DFT results

The (110) surface of rock-salt ScN [Fm-3m] (11.1 Å film) was studied in PBE, where its work function Φ equals 3.13 eV.

The (0001) facet of InGaO₃ [R3̄] (18.8 Å thick film) was studied in PBE, where its E_vac − E_CBM equals 4.38 eV.

The (100) facet of ordered Hf₀.₅Zr₀.₅O₂ [I4̄m2] (8.0 Å thick film) was studied in PBE, where its computed minimum direct energy gap equals 4.330 eV.

Within LDA, the (010) facet of Fe₃Co [Cmmm] (4.0 Å thick film) is found to have a net spin moment of 2.45 μ_B/atom.

indium(II) sulfide (InS) [P6₃/mmc] was studied in RPBE+D3(BJ), where its computed bandgap equals 0.86 eV. Measurements on InS (β, orthorhombic, Pnnm) find a band gap of 2.07 eV (indirect).

Within PBE, a sheet of GeCrTe3 is found to have a maximum spin magnetic moment on a single atom of 3.053 μ_B.

The (100) facet of AuIn₄ [C2/m] (6.1 Å thick film) was studied in r2SCAN+rVV10, where its average DOS within approximately ±0.2 eV of the Fermi level equals 0.464 states/eV per atom.

The (110) facet of CsCl-type AuMg (9.2 Å thick film) was studied in LDA (VWN), where its computed bandgap equals 0.00 eV.

Within HSE06, the (010) facet of GeSi₅ [Imm2] (slab thickness 11.7 Å, H-passivated) is found to have a computed bandgap of 1.62 eV.

A neutral Sc vacancy (site 3 of 3) in GaSc5N6 [P-6m2] (36-atom cell, from the pure elements) was studied in r²SCAN, where its E_form equals 10.51 eV.

The (100) surface of SrGa4 [I4/mmm] (4.4 Å film) was studied in PBE (remark: doubtful), where its average DOS within approximately ±0.2 eV of the Fermi level equals 0.573 states/eV per atom.

Within PBE, the (112̄0) facet of Ge₃C [R3m] (5.5 Å thick film) is found to have a work function Φ of 4.61 eV.

P substituting for O (site 4 of 4) in Re2MoO9 [Cmmm] (1 in 18) was studied in LDA, where its average DOS within approximately ±0.4 eV of the Fermi level equals 0.379 states/eV per atom.

Within r²SCAN, AgCu₄Al₅ [Cm] is found to have an average DOS within approximately ±0.4 eV of the Fermi level of 0.190 states/eV per atom.

The (010) facet of monoclinic zirconium(IV) oxide (10.4 Å thick film) was studied in PBE0@PBE, where its computed minimum direct energy gap equals 4.190 eV. Experiment gives bulk ZrO2 (monoclinic, P21/c) a smallest direct gap of 5.3 eV (electron energy loss spectroscopy).

Within r²SCAN, a two-dimensional crystal of platinum(IV) selenide (PtSe₂) is found to have a valence band maximum below the vacuum level of 6.03 eV.

A two-dimensional crystal of In₄Ga₂Se₅S [Cm] (1-layer slab) was studied in PBE+D3(BJ) (remark: doubtful), where its E_vac − E_CBM equals 4.28 eV.

Within PBEsol, the (001) facet of η-AuSn₄ [Ccce] (6.5 Å thick film) is found to have a surface energy of 0.59 J/m2.

Within LDA, the (112̄0) facet of NiTeSe [P3m1] (7.4 Å thick film) (remark: doubtful: it includes the strain energy of another functional's geometry) is found to have a surface energy of 1.00 J/m2.

The (110) facet of rock-salt caesium iodide (5.4 Å thick film) was studied in PBEsol, where its E_vac − E_CBM equals 1.52 eV. As measured, CsI (Pm-3m) has an electron affinity of 0.1 eV.

Within r²SCAN, ThReB₄ [Cmmm] is found to have an average DOS within approximately ±0.4 eV of the Fermi level of 0.228 states/eV per atom.

CsKO [F4̄3m] was studied in LDA, where its lattice parameter a equals 6.594 Å.

The (010) surface of In2AlGaP4 [Cm] (6.1 Å film) was studied in PBE, where its valence band maximum below the vacuum level equals 5.41 eV.

The (110) facet of ordered Ge₀.₅Si₀.₅O₂ [I4₁md] (8.6 Å thick film) was studied in PBEsol, where its surface energy equals 1.10 J/m2.